Fe2TlSe2 [I4/mmm] by DFT (PBEsol) → volume 19.5 Å³/atom
Ba3Sr3Ir3Al2Ga [Cm] by r2SCAN meta-GGA → volume 35.1 Å³/atom
W2Mo [Cmcm] by EAM (force field) → volume 15.9 Å³/atom
ferroelectric lithium metatantalate [R3c] by mBEEF → volume 10.4 Å³/atom; vs lab value: volume = 10.56 Å³/atom (diffraction)
Hf4SbAs [Cmcm] by PET-MAD-S 1.6 (machine-learned potential) → volume 20.4 Å³/atom
K2NaBP2 [C2/m] by MACE-MPA-0 (machine-learned potential) → volume 26.8 Å³/atom; vs lab value: volume = 27.16 Å³/atom (diffraction)
Hf5MoSi4 [P4/m] by r2SCAN meta-GGA → volume 17.2 Å³/atom
Fe2Ga2S5 [P-3m1] by r2SCAN+rVV10 (remark: not the ground state) → volume 18.9 Å³/atom
NaPdO6I [P312] by DFT (PBEsol) → volume 13.1 Å³/atom
SrAgBi [P4/nmm] by DFT (PBEsol) → volume 28.8 Å³/atom; vs lab value: SrAgBi (P63/mmc): volume = 29.10 Å³/atom (diffraction)
MgHg4SeTe4 [Imm2] by MACE-MPA-0 (machine-learned potential) → volume 35.2 Å³/atom
MgLa2Cu2 [P4/mbm] by r2SCAN meta-GGA → volume 24.6 Å³/atom; vs lab value: volume = 24.86 Å³/atom (diffraction)
WFeIr2 [I4/mmm] by DFT (PBEsol) → volume 13.7 Å³/atom
HfZrCrMn3 [R3m] by DFT (PBEsol) → volume 13.9 Å³/atom
ZrMo2O8 [P-3m1] by rev-vdW-DF2 → volume 16.2 Å³/atom; vs lab value: ZrMo2O8 (C2/c): volume = 13.00 Å³/atom (diffraction)
Mo3Rh [Pm-3n] by PET-OMat-S (machine-learned potential) → volume 15.4 Å³/atom